Simulation summary

Calculations on an atomically thin sheet of GeBi2Te4 [R-3m] (1 monolayer) with vdW-DF-cx yield an electron affinity of 4.4 eV.
With PBE0@PBE, we obtain for the (11-20) surface of K4ZnAs2 [R-3m] (14.2 Å film) an electron affinity of 2.0 eV.
Calculations on the (001) surface of alpha-cristobalite SiO2 [P41212] (7.0 Å film) with LDA yield an electron affinity of 4.9 eV. In the lab, SiO2 (phase not stated) shows an electron affinity of 0.9 eV.
Calculations on a sheet of Hf2ZrSe2S4 with r2SCAN yield an electron affinity of 5.1 eV.
Calculations on a sheet of SnPtSe4 [P2/c] (1 layer) with PBE yield an electron affinity of 4.6 eV.
Calculations on the (110) face of B1 NaBr (thickness t = 12.6 Å) with HSE06@PBE yield an electron affinity of 2.0 eV. In experiments on NaBr (Fm-3m), the electron affinity is 0.4 eV (experimental parameter quoted from the review by Poole et al.).
Calculations on the (100) face of Si2CN4 [Aea2] (thickness t = 13.8 Å) with LDA yield an electron affinity of 3.2 eV.
Calculations on the (111) face of vacancy-ordered double perovskite Cs2TeCl6 (thickness t = 12.1 Å) with HSE06@PBE yield an electron affinity of 3.1 eV.
With PBE0@PBE, we obtain for the (100) surface of In2GaN3 [Cmc21] (10.4 Å film) an electron affinity of 4.3 eV.
With r2SCAN, we obtain for the (10-10) surface of w-BN [P63mc] (8.8 Å film) an electron affinity of 2.3 eV. As measured, BN (cubic, F-43m) has an electron affinity of -0.3 eV.
With LDA, we obtain for the (11-20) face of ordered In0.2Ga0.8P [R3m] (thickness t = 5.9 Å) an electron affinity of 5.0 eV.
Calculations on the (010) face of Mg3ZnCd2Te6 [Cm] (thickness t = 20.4 Å) with PBEsol yield an electron affinity of 3.9 eV.
With PBEsol, we obtain for the (11-20) face of Sn2GeSeTe2 [P3m1] (thickness t = 6.5 Å) an electron affinity of 4.1 eV.
With PBE, we obtain for the (010) face of SnGe2SeTe2 [P3m1] (thickness t = 4.2 Å) an electron affinity of 3.9 eV.
Calculations on the (110) face of zinc-blende AlN (thickness t = 15.5 Å) with r2SCAN yield an electron affinity of 2.5 eV. In the lab, AlN (phase not stated) shows an electron affinity of 1.9 eV (clean surface, approximate).
Calculations on the (100) face of YZnAsO [P4/nmm] (thickness t = 7.9 Å) with LDA yield an electron affinity of 2.5 eV.
Calculations on an atomically thin sheet of Hf3S5Se [R3] (1 monolayer) with HSE06@PBE yield an electron affinity of 4.7 eV.
With PBE, we obtain for the (11-20) surface of InBP2 [R3m] (3.6 Å film) an electron affinity of 4.0 eV.
With LDA, we obtain for the (010) face of BiSb3Se2Te4 [Cm] (thickness t = 4.2 Å) an electron affinity of 3.8 eV.
Calculations on the (11-20) surface of AgBiPI [R3m] (8.1 Å film) with PBE yield an electron affinity of 4.1 eV.
With LDA, we obtain for the (10-11) face of BaCd2Sb2 [P-3m1] (thickness t = 11.0 Å) an electron affinity of 3.3 eV.
With PBEsol, we obtain for the (110) surface of C [Fd-3m] (5.0 Å film, hydrogen-capped) an electron affinity of 1.1 eV.
With PBE, we obtain for the (001) surface of KF [Fm-3m] (13.6 Å film) an electron affinity of 0.8 eV.
Calculations on the (010) face of sinoite (Si2N2O) (thickness t = 5.5 Å) with LDA yield an electron affinity of 3.7 eV.